First-principles data

We ran BLYP on B2 ScAu and found that its volume is 20.6 Å³/atom. When it is measured, the volume is 19.14 Å³/atom (diffraction). When ferruccite (sodium tetrafluoroborate) (space group Cmcm) is calculated with PET-OMATPES (a learned potential that was trained on r2SCAN), at its own relaxed structure and not DFT's, the formation energy is -3.17 eV/atom. Experiment gives NaBF4 (Cmcm) a formation enthalpy of -1845 kJ/mol (298 K, Kubaschewski's thermochemical tables).